DFT results

| formula | space group | case | method | remark | εs | expt. |
|---|---|---|---|---|---|---|
| SrCa5S6 | C2/m | - | PBEsol | - | 11.9 | - |
| wurtzite-derived Zn3MoN4 | - | -1% biaxial strain parallel to (001) | r²SCAN | - | 13.6 | - |
| Mg2TiO4 | P-3m1 | - | PBEsol | - | 9.8 | Mg2TiO4 (Fd-3m): static permittivity 16 (ceramic) |
| Lu2TeSeH2 | P-6m2 | 1 + 1 superlattice | r²SCAN | - | 15.5 | - |
| trigonal Rb2LiRhBr6 | No. 164 | uniaxial strain ε = +1% along [11-20] | r²SCAN | - | 7.8 | - |
| monoclinic ScIn2AlN4 | No. 12 | - | r²SCAN | - | 41.4 | - |
| Cs3Rb3Au2Br4 | C2/m | - | PBEsol | - | 6.0 | - |
| orthorhombic CaHP | No. 62 | - | PBEsol | doubtful | 15.1 | - |
| monoclinic InGaV2O8 | No. 12 | - | PBEsol+U | - | 10.3 | - |
| orthorhombic CsPbBr3 | No. 63 | +2.4% biaxial strain parallel to (010) | PBEsol | - | 21.4 | unstrained CsPbBr3 (Pnma): static permittivity 20.5 (MHz dielectric measurement) |
| monoclinic BaCO3 | No. 11 | at 8 GPa | r²SCAN | - | 9.1 | BaCO3 (Pnma) at ambient pressure: static permittivity 7.01 (powder, coaxial line at 900 MHz) |
| orthorhombic Na2AgF3 | No. 71 | - | r²SCAN | - | 6.8 | - |